Computed values

At the GW (G₀W₀@PBE) level, K2NaCl3 [I4/mmm, tetragonal] (-3% biaxial strain in the (001) plane) shows a calculated Eg of 7.8 eV. At the DFT (LDA) level, defect chalcopyrite cadmium indium telluride (+0.8% uniaxial strain along [001]) shows a calculated Eg of 0.7 eV. Experiment gives unstrained CdIn2Te4 (I-4) a band gap of 1.27 eV (optical absorption).